First-principles data

Crystal; Space group; Case; Functional; Remark; Highest zone-center phonon frequency [cm⁻¹]; measured
SbI3Br2Cl6; P-1; pressurized to 4.5 GPa; r2SCAN+D3(BJ); without LO-TO splitting; 383; -
Ti3Co2In3; P-62m; on the lattice of Zr3Co2In3; r2SCAN meta-GGA; without LO-TO splitting; 220; -
Ti2S; P63/mmc; -; r2SCAN meta-GGA; without LO-TO splitting; 358; -
GaAl2As2Bi; Cm; -; DFT (PBEsol); without LO-TO splitting; 349; -
Cd4RbP2As; R-3m; -; MACE-MPA-0 (machine-learned potential); without LO-TO splitting; 241; -
Mg2CdZn3O6; P3m1; -1.6% biaxial strain in the (10-10) plane; r2SCAN meta-GGA; without LO-TO splitting; 645; -
ordered Mg0.5Zn0.5S0.75Te0.25; R3m; (0001) biaxial strain, ε_∥ = +1.5%, ε_⊥ = 0; HSE06 hybrid DFT; without LO-TO splitting; 383; -
tungsten tin oxide WSnO4; Pnna; (100)-plane biaxial strain: +1.5%; DFT (PBEsol); without LO-TO splitting; 950; unstrained WSnO4 (Pnna): highest zone-centre phonon = 778 cm⁻¹ (powder, micro-Raman spectroscopy)